## InAl₄Sb₅ (indium aluminum antimonide) (space group #44)
MACE-MPA-0+D3(BJ) (machine-learned potential) results
bulk modulus: 57 GPa

## Zr5Co2Ga (space group I4/mcm), Li substituting for Ga, 1 in 4
PET-MAD-S 1.6 (machine-learned potential) results
remark: doubtful: it relaxed to a cell whose proportions differ from the given one's by over 8%
substitution energy: 2.07 eV

## Zr5C4N (space group C2/m), neutral C vacancy (site 1 of 2), 30-atom cell, from the pure elements
DFT-r2SCAN results
formation energy: 1.78 eV

## Pt (space group I4/mmm)
MS-PBEl results
density of states within about 0.4 eV of the Fermi level: 1.488 states/eV per atom

## TiHg₂Cd intermetallic (space group #123), V_Cd (q = 0) defect, supercell size: 32 atoms, reference: pure elements
DFT-r2SCAN results
formation energy: 0.75 eV

## Mg₃Hf₃Zr intermetallic (space group #176), V_Mg (q = 0) defect, simulation box of 28 atoms
DFT-r2SCAN results
density of states within about 0.4 eV of the Fermi level: 0.847 states/eV per atom

## Cd2 Se1 Te3 Zn2 (space group #115), Sb_Te defect (next to 2 Cd and 2 Zn), on 1 of 12 sublattice sites
DFT-r2SCAN results
theoretical widest gap near the Fermi level: 0.937 eV
theoretical gap between filled and empty levels: 0.000 eV

## Mg2Ag4SnGeSe8 (space group C2)
DFT-PBEsol results
remark: doubtful: the gap is so narrow that the bands may be inverted
hole mass (harmonic mean over directions): 0.147 m_e

## Ca2Ru2O7 (space group I41/amd), Zn substituting for Ru, 1 in 8
SevenNet-0 (machine-learned potential) results
substitution energy: 1.05 eV

## YRuCo2Ga4 (space group R-3m), Sn substituting for Ga (13-fold site), 1 in 16
DFT-r2SCAN results
lattice constant a: 4.073 Å
lattice constant c: 25.95 Å
mean distance from the doped site to its 13 nearest neighbours: 2.768 Å
change in volume per atom: 1.440 %

## Cr₂Pd₉Sb (chromium palladium antimonide) (space group #123)
PBEsol+DMFT results
largest lasting moment of a d shell in the paramagnet: 4.288 μB
largest instantaneous moment of a d shell: 4.384 μB

## CaNiSi₂ (calcium nickel silicide) (space group #194), (112̄0) facet, film thickness 7.7 Å
DFT (LDA) results
work function: 4.15 eV

## Cu3P2O8 (space group R3)
r2SCAN+D3(BJ) results
remark: not the ground state
largest spin moment on one atom: 0.700 μB
observed: Cu3P2O8 (P-1): ordered moment = 0.68 μB (for Cu)

## CaCuAs (calcium copper arsenide) (space group #194), Ge_As defect, on 1 of 8 sublattice sites
DFT-HSE06 results
remark: doubtful
substitution energy: 1.50 eV

## Ag2 Al1 Cu10 Rh2 Ta1 (space group #42)
DFT-HSE06 results
theoretical band gap: 0.00 eV

## LaCo₄Al intermetallic (space group #187), Zn_Al defect, on 1 of 6 sublattice sites
DFT-HSE06 results
remark: doubtful: the run may have ended in a false, metastable or unconverged electronic or spin state
substitution energy: -2.58 eV

## CaZnSbH (space group R-3m), Ge substituting for Sb, 1 in 8
DFT (LDA) results
remark: doubtful: it includes the strain energy of another functional's geometry
substitution energy: 0.77 eV

## Sc₂Co₂Si (scandium cobalt silicide) (space group #12), V_Sc (q = 0) defect, supercell size: 35 atoms, reference: pure elements
DFT-PBEsol results
formation energy: 3.28 eV

## HfIrRhSn intermetallic (space group #119), Fe_Ir defect, 20% Fe doping
DFT-PBEsol results
remark: doubtful: the average over energy may be far from the value at the Fermi level itself, and can even change the other way
density of states within about 0.4 eV of the Fermi level: 0.384 states/eV per atom

## KInP (potassium indium phosphide) (space group #12), Sr_K defect, on 1 of 12 sublattice sites
DFT-HSE06 results
theoretical widest gap near the Fermi level: 0.892 eV
theoretical gap between filled and empty levels: 0.000 eV

## Sc4ZnC2Bi (space group P-6m2)
MVS results
density of states within about 0.4 eV of the Fermi level: 0.475 states/eV per atom

## LaIrGe (lanthanum iridium germanide), (001) slab, ca. 10 Å thick, in the ordered crystal's own setting
DFT-HSE06 results
remark: doubtful: this k-mesh is coarse for a metal
work function: 3.51 eV

## Nb₅W₃ intermetallic (space group #123), (110) facet, film thickness 11.4 Å
DFT-HSE06 results
work function: 4.69 eV

## As1 I6 Mn1 Tl1 (space group #149), (112̄0) facet, film thickness 3.7 Å
DFT-PBEsol results
largest spin moment on one atom: 4.325 μB